Simulation summary

r2SCAN gives AuHoMg (#189) a formation enthalpy of -0.75 eV/atom.
HSE06 predicts that wurtzite-stannite CdCu<sub>2</sub>S<sub>4</sub>Si has a formation enthalpy of -0.66 eV/atom.
r2SCAN gives yttrium platinum borocarbide (YPt<sub>2</sub>B<sub>2</sub>C) (#139) a formation enthalpy of -0.70 eV/atom.
r2SCAN predicts that H<sub>6</sub>Mg<sub>2</sub>NaRb (#225) has a formation enthalpy of -0.29 eV/atom.
r2SCAN predicts that AsSc<sub>2</sub>Se (#194) has a formation enthalpy of -1.77 eV/atom.
r2SCAN+rVV10 gives La<sub>2</sub>PSe (#166) a formation enthalpy of -2.13 eV/atom.
r2SCAN predicts that Li6SiSb (P4/mmm) has a formation enthalpy of -0.46 eV/atom.
r2SCAN gives Nb<sub>2</sub>CH (#156) a formation enthalpy of -0.56 eV/atom.
r2SCAN+rVV10 gives La<sub>3</sub>Sb (#223) a formation enthalpy of -0.60 eV/atom.
r2SCAN predicts that Na₅AgBiAs (#187) has a formation enthalpy of -0.44 eV/atom.
r2SCAN gives ThAuGe (P-6m2) a formation enthalpy of -0.81 eV/atom.
r2SCAN predicts that C₆GeSiSr₂ (P-6m2, no. 187) has a formation enthalpy of -0.22 eV/atom.
r2SCAN+rVV10 predicts that AlRbSi (#194) has a formation enthalpy of -0.08 eV/atom.
HSE06 predicts that Ba<sub>2</sub>BiLuO<sub>6</sub> (#148) has a formation enthalpy of -2.46 eV/atom.
Experimentally, YbCl2 (Pbca) has a formation enthalpy of -800 kJ/mol (298 K). r2SCAN+rVV10 predicts that ytterbium(II) chloride (YbCl<sub>2</sub>) (#225) has a formation enthalpy of -2.65 eV/atom.
HSE06 gives CaCdS<sub>2</sub> (#166) a formation enthalpy of -1.47 eV/atom.
r2SCAN predicts that W4B4C3 (P63/mmc) has a formation enthalpy of -0.20 eV/atom.
r2SCAN gives OsTa<sub>2</sub>V<sub>3</sub> (#166) a formation enthalpy of -0.37 eV/atom.
r2SCAN predicts that MgPt4Ga4 (R-3m) has a formation enthalpy of -0.66 eV/atom.
r2SCAN predicts that BaBiNiSn<sub>2</sub> (#107) has a formation enthalpy of -0.46 eV/atom.
Measurements on Mg3As2 (phase not stated) find a formation enthalpy of -371.5 kJ/mol, or -0.7701 eV/atom (298 K). r2SCAN predicts that magnesium arsenide (Mg<sub>3</sub>As<sub>2</sub>) (#167) has a formation enthalpy of -0.72 eV/atom.
PBEsol gives Be<sub>2</sub>Ge<sub>2</sub>Th (#139) a formation enthalpy of -0.36 eV/atom.
r2SCAN+rVV10 predicts that TlInSnTe4 (I222) has a formation enthalpy of -0.32 eV/atom.
r2SCAN+rVV10 predicts that NiScSi (#62) has a formation enthalpy of -0.92 eV/atom.
As measured, TaS2 (P63/mmc) has a formation enthalpy of -354 kJ/mol (powder, Kubaschewski's thermochemical tables). vdW-DF-cx predicts that 1T-tantalum disulfide has a formation enthalpy of -1.11 eV/atom.
r2SCAN gives Heusler Au<sub>2</sub>InY (#225) a formation enthalpy of -0.77 eV/atom.
Measurements on SrH2 (distorted PbCl2 type, Pnma) find a formation enthalpy of -42.3 kcal/mol. r2SCAN predicts that SrH2 (Fm-3m) has a formation enthalpy of -0.63 eV/atom.
r2SCAN gives LiMgPt (P-6m2) a formation enthalpy of -0.60 eV/atom.
HSE06 gives AgAs<sub>3</sub>Ca<sub>3</sub>Na<sub>2</sub> (#38) a formation enthalpy of -0.93 eV/atom.
r2SCAN predicts that C<sub>4</sub>PdSc<sub>3</sub> (#71) has a formation enthalpy of -0.50 eV/atom.
r2SCAN+rVV10 predicts that Nb<sub>2</sub>O<sub>7</sub>Sr<sub>3</sub> (#139) has a formation enthalpy of -3.13 eV/atom.
r2SCAN+rVV10 predicts that Ba<sub>2</sub>LiSb<sub>3</sub> (#107) has a formation enthalpy of -0.95 eV/atom.